DFT results

Compound; Symmetry; Case; Theory; Remark; Result; measured
dicalcium cuprate; Immm; Y_Ca, 1 out of 10; r2SCAN meta-GGA; -; N(E) within ~0.4 eV of EF 0.174 states/eV per atom; -
FrNa2Cu3P2; R-3m; P_Cu^{0}, 32-atom supercell, referenced to the pure elements; r2SCAN+D3(BJ)-ATM; -; defect formation energy 1.5 eV; -
KNbO3; Pm-3m; -; r2SCAN meta-GGA; -; "Voigt–Reuss–Hill shear modulus 125.5 GPa; polycrystalline Young's modulus (Hill) 310.0 GPa; second-order elastic constant C11 423.8 GPa; second-order elastic constant C12 80.98 GPa; second-order elastic constant C44 101.6 GPa; νH 0.235"; C11 255 GPa (cubic perovskite), C12 80 GPa (cubic, high-temperature cubic phase), C44 90 GPa (cubic, high-temperature cubic phase)
MgIn4Ga4(001) surface; I4/mmm; film 9.4 angstroms in thickness; PET-OMat-S (machine-learned potential); -; surface energy 0.4 J m⁻²; -
TiV3; Fm-3m; Hf_Ti, 1 out of 8; r2SCAN meta-GGA; -; "a 6.110 Å; average distance from the dopant site to its 8 nearest neighbors 2.713 Å; change in cell volume per atom 1.020 %"; -
ScPdAuZn; F-43m; (110) surface, 11.3 Å film; DFT-LDA; -; work function φ 3.9 eV; -
RuGeSi; P4/nmm; (001) surface, 5.4 Å film; HSE06 hybrid DFT; -; work function φ 5.0 eV; -
V2SnPt2Se10; Cm; -; HSE06+D3(BJ); -; maximum local spin moment 1.687 Bohr magnetons; -
Sc2VAsO8; I-4m2; -; r2SCAN meta-GGA; -; formation energy from the elements -2.8 eV/atom; -
Cu2HgGeS3Te; Cm; -; rev-vdW-DF2; doubtful: the gap is so narrow that the bands may be crossed or inverted; calculated E_gap 0.0 eV; -
MgTaIrZn; F-43m; Cu_Ir, 1 out of 8; MS0; doubtful: the cell isn't fully relaxed; calculated energy of the lowest unoccupied state relative to the highest occupied state 0.000 eV; -
trimanganese silicide; Fm-3m; -; DFT (PBEsol); doubtful; "N(E) within ~0.4 eV of EF 0.957 states/eV per atom; spin polarization P close to the Fermi level 64.64 %; maximum local spin moment 2.195 Bohr magnetons"; ordered moment 0.19 μB (single crystal, for Mn, single-crystal neutron diffraction)
In2Al2PAs3(11-20) surface; P3m1; film 8.2 angstroms in thickness; r2SCAN meta-GGA; -; E_vac − E_CBM 3.6 eV; -
TaW3Mo8; Immm; -; r2SCAN+SOC; -; N(E) within ~0.4 eV of EF 0.488 states/eV per atom; -
Sr2CaAg3(10-10) surface; P-3m1; film 13.9 angstroms in thickness; DFT-LDA; -; calculated E_gap 0.0 eV; -
Sr4PSbI2; P2/m; Sn substituting for Sb, 1 in 4; HSE06 hybrid DFT; -; "calculated largest spacing between adjacent energy levels near the Fermi level 0.843 eV; calculated energy of the lowest unoccupied state relative to the highest occupied state 0.843 eV; net spin magnetization integrated over the cell 1 Bohr magnetons; maximum local spin moment 0.397 Bohr magnetons"; -
B5P2AsSb2(100) surface; C2; film 15.3 angstroms in thickness; SG4; -; surface energy 1.9 J m⁻²; -
Sr3PdSn3Bi2; P31m; V_Sr^{0}, 27 atoms/cell; DFT (PBEsol); -; N(E) within ~0.4 eV of EF 0.450 states/eV per atom; -
Mg2CdZn3Te6; P1; Au_Mg (site 2 of 2), 1 out of 4; r2SCAN+rVV10; doubtful: it includes the strain energy of another functional's geometry; substitutional energy 2.7 eV; -
V3Al; Pm-3n; Ti substituting for Al, 1 in 8; SOGGA; doubtful: it includes the strain energy of another functional's geometry; substitutional energy 0.5 eV; -
LuPd2Si2; I4/mmm; neutral Pd vacancy, 25-atom cell, from the pure elements; PET-OMAD-S (machine-learned potential); -; defect formation energy 1.7 eV; -
Ti2NbB4; Immm; V_B^{0} (3-fold site), 35-atom supercell, referenced to the pure elements; r2SCAN+rVV10; -; defect formation energy 2.9 eV; -
MnFeAl2; Fm-3m; neutral Al vacancy, 32-atom cell, from the pure elements; HSE06 hybrid DFT; doubtful: it includes the strain energy of another functional's geometry; defect formation energy -0.1 eV; -
UPS(100) surface; P4/nmm; film 14.8 angstroms in thickness; DFT (PBEsol); -; surface energy 1.5 J m⁻²; -